ordered W0.5Mo0.5Ru3 (P-6m2), -1.5% strain applied along the [1-100] axis; PBE; volume: 14 Å³/atom
BiCsO3 (Pm-3m); BLYP; volume: 19 Å³/atom
PtTiSi (F-43m); PBEsol; volume: 17 Å³/atom
AlGaSe3 (C2/m), +2% isotropic strain within the (001) plane; PBE; volume: 24 Å³/atom
bcc Mo, pressure: 8 GPa; PBE; volume: 15 Å³/atom; vs experiment: Mo (Im-3m) at ambient pressure: volume 15.59 Å³/atom (diffraction)
ZnGd2Sb2 (Ibam); PBE+U; volume: 27 Å³/atom
ordered SnSe0.5Te1.5 (Pm); r2SCAN; volume: 32 Å³/atom
ordered KTa0.5Nb0.5O3 (R3m), +3% isotropic strain within the (0001) plane; PW91; volume: 14 Å³/atom